First-principles data

tetragonal TaNi₃ in No. 139
functional: r2SCAN meta-GGA
atomic volume: 12 A^3/atom
observed: TaNi3 (Pmmn): volume = 12.22 Å³/atom (diffraction)

orthorhombic CaAuIn₂ in No. 63
functional: DFT (PBE)
atomic volume: 24 A^3/atom
observed: volume = 23.29 Å³/atom (diffraction)

tetragonal LaNi₂GaGe in No. 107
functional: r2SCAN meta-GGA
atomic volume: 18 A^3/atom

KMnH3 in P63/mmc
functional: HSE06 hybrid DFT
atomic volume: 15 A^3/atom

tetragonal rubidium ferrite in No. 92
functional: r2SCAN+U
atomic volume: 17 A^3/atom
observed: RbFeO2 (Pbca): volume = 16.86 Å³/atom (298 K, diffraction)

MoS2 in C2/m
functional: r2SCAN+rVV10
atomic volume: 18 A^3/atom
observed: MoS2 (R3m): volume = 17.68 Å³/atom (diffraction)

hexagonal TaV₂C₂ in No. 194, NM calculation
functional: r2SCAN meta-GGA
atomic volume: 11 A^3/atom

cubic LiFeNiGe in No. 216
functional: r2SCAN meta-GGA
atomic volume: 12 A^3/atom